Computed values

TaSiC2 [R3m, #160] by PET-OMAD-S (machine-learned potential) => volume per atom 12.2 Å3/atom
rutile tin dioxide [P4_2/mnm, #136] by PBEsol+D3(BJ) => volume per atom 12.4 Å3/atom; vs experiment: volume 11.91 Å³/atom (diffraction)
Zn2STe [R3m, #160], -1.5% [0001] uniaxial strain by PET-MAD-S 1.6 (machine-learned potential) => volume per atom 23.8 Å3/atom
magnesium aluminate spinel, under 3 GPa pressure by PET-OMAD-S (machine-learned potential) => volume per atom 9.4 Å3/atom; vs experiment: MgAl2O4 (Fd-3m) at ambient pressure: volume 9.45 Å³/atom (diffraction)
sphalerite-type cadmium telluride, biaxially strained by +1.5% in the (001) plane by bond-order (force field) => volume per atom 34.5 Å3/atom; vs experiment: unstrained CdTe (F-43m): volume 34.01 Å³/atom (diffraction)
CuTiS2 (copper titanium sulfide) [P-3m1, #164] by PBEsol => volume per atom 14.6 Å3/atom
intermetallic NiTi2 [P-3m1, #164] by PBE => volume per atom 15.1 Å3/atom; vs experiment: NiTi2 (Fd-3m): volume 15.11 Å³/atom (diffraction)
6H-silicon carbide by PBEsol => volume per atom 10.4 Å3/atom; vs experiment: volume 10.36 Å³/atom (6-layer polytype, diffraction)
LiAg2Si (lithium silver silicide) [Fm-3m, #225] by r2SCAN => volume per atom 15.2 Å3/atom
half-Heusler YNiSb by LDA => volume per atom 19.9 Å3/atom; vs experiment: volume 20.96 Å³/atom (diffraction)
cadmium metagermanate ilmenite [R-3, #148] by PBEsol => volume per atom 11.4 Å3/atom; vs experiment: CdGeO3 (C2/c): volume 13.41 Å³/atom (diffraction)
fluorite-type barium fluoride, under 4 GPa pressure by r2SCAN => volume per atom 18.8 Å3/atom; vs experiment: BaF2 (Fm-3m) at ambient pressure: volume 19.86 Å³/atom (diffraction)
AlBN2 [R3m], +0.5% uniaxial strain along [0001] by PET-OMAD-S (machine-learned potential) => volume per atom 8.2 Å3/atom
alpha-sodium aluminate by PBEsol => volume per atom 9.5 Å3/atom
Sc2O3 [P-3m1] by PBEsol => volume per atom 10.9 Å3/atom; vs experiment: Sc2O3 (Ia-3): volume 11.80 Å³/atom (diffraction)
InAl2N3 (indium aluminum nitride) [P3m1, #156] by PBE => volume per atom 12.4 Å3/atom
hexagonal gallium nitride, biaxially strained by +0.8% in the (11-20) plane by GFN1-xTB (tight binding) => volume per atom 13.1 Å3/atom; vs experiment: unstrained GaN (P63mc): volume 11.52 Å³/atom (diffraction)
LaScO3 [P-6m2] by r2SCAN => volume per atom 18.7 Å3/atom; vs experiment: LaScO3 (Pnma): volume 13.31 Å³/atom (diffraction)
WMoN2 [P-6m2] by r2SCAN => volume per atom 10.0 Å3/atom
hcp rhenium [P6_3/mmc, #194], biaxially strained by -2.4% in the (0001) plane by PBEsol => volume per atom 14.1 Å3/atom; vs experiment: unstrained Re (P63/mmc): volume 14.71 Å³/atom (diffraction)
rock-salt scandium nitride [Fm-3m, #225] by r2SCAN => volume per atom 11.4 Å3/atom; vs experiment: volume 11.46 Å³/atom (diffraction)
TiTaCN [P4/mmm, #123] by PBE => volume per atom 10.4 Å3/atom
intermetallic TaWTiRu [F-43m, #216] by r2SCAN => volume per atom 15.5 Å3/atom
Al3NP2 [P3m1] by PBEsol+D3(BJ) => volume per atom 16.6 Å3/atom
AlB2N3 [I-4m2] by PBEsol => volume per atom 7.3 Å3/atom
VZrCSi [P4/mmm] by MACE-MPA-0 (machine-learned potential) => volume per atom 13.9 Å3/atom
TiMo2 [I4/mmm] by PET-MAD-S 1.6 (machine-learned potential) => volume per atom 16.0 Å3/atom
intermetallic NbW7 [Im-3m, #229] by MACE-MPA-0 (machine-learned potential) => volume per atom 16.3 Å3/atom
WC-type molybdenum phosphide, under 4 GPa pressure by PBEsol => volume per atom 13.9 Å3/atom; vs experiment: MoP (P-6m2) at ambient pressure: volume 14.35 Å³/atom (diffraction)
HfMoC2 (hafnium molybdenum carbide) [P-4m2, #115] by r2SCAN => volume per atom 14.1 Å3/atom
2H-tin disulfide [P-3m1, #164] by r²SCAN+D3(BJ) => volume per atom 23.0 Å3/atom
wurtzite zinc sulfide, -3% [0001] uniaxial strain by vdW-DF => volume per atom 21.4 Å3/atom; vs experiment: unstrained ZnS (P63mc): volume 19.81 Å³/atom (diffraction)